{"compound": "Ba4Mg3Al5", "space_group": "#194", "method": "r2SCAN+rVV10", "ΔE_f [eV atom⁻¹]": -0.21}
{"compound": "Ti3TaN2", "space_group": "P21/m", "method": "r2SCAN", "ΔE_f [eV atom⁻¹]": -1.34}
{"compound": "orthorhombic iron tetraboride", "method": "r2SCAN+rVV10", "ΔE_f [eV atom⁻¹]": -0.10}
{"compound": "CsPt4Ge4", "space_group": "#87", "method": "r2SCAN", "ΔE_f [eV atom⁻¹]": -0.47}
{"compound": "Nb3VS6", "space_group": "#182", "method": "r2SCAN+rVV10", "ΔE_f [eV atom⁻¹]": -1.43}
{"compound": "PtTe2", "space_group": "P-3m1", "method": "r2SCAN+rVV10", "ΔE_f [eV atom⁻¹]": -0.43, "measured": "formation enthalpy = -81 kJ/mol (powder, 298.15 K, calorimetry)"}
{"compound": "V32C15O", "space_group": "#5", "system": "no spin", "method": "r2SCAN", "ΔE_f [eV atom⁻¹]": -0.62}
{"compound": "Sc3TaO6", "space_group": "#206", "method": "r2SCAN", "ΔE_f [eV atom⁻¹]": -3.39}
{"compound": "CeNiB4", "space_group": "#139", "method": "r2SCAN+rVV10", "ΔE_f [eV atom⁻¹]": -0.62}
{"compound": "ordered Ca3Hg0.5Cd0.5F8", "space_group": "#225", "system": "no spin", "method": "r2SCAN+U", "ΔE_f [eV atom⁻¹]": -3.71}
{"compound": "Fe3C-type Pd3Si", "system": "no spin", "method": "r2SCAN", "ΔE_f [eV atom⁻¹]": -0.61, "measured": "Pd3Si (Pnma): formation enthalpy = -253 kJ/mol (298 K)"}
{"compound": "ZrSnSe4", "space_group": "Imm2", "method": "HSEsol", "ΔE_f [eV atom⁻¹]": -0.95}
{"compound": "Mn23GeF48", "space_group": "#1", "method": "r2SCAN+U", "ΔE_f [eV atom⁻¹]": -2.91}
{"compound": "KI (potassium iodide)", "space_group": "#225", "method": "r2SCAN", "ΔE_f [eV atom⁻¹]": -1.71, "measured": "formation enthalpy = -327.9 kJ/mol (298 K)"}
{"compound": "CrICl2", "space_group": "C2/m", "method": "r2SCAN+U+rVV10", "ΔE_f [eV atom⁻¹]": -1.13, "measured": "CrICl2 (phase not stated): formation enthalpy = -100 kcal/mol (298 K)"}
{"compound": "cubic PbHfO3", "space_group": "Pm-3m", "method": "r2SCAN", "ΔE_f [eV atom⁻¹]": -2.72}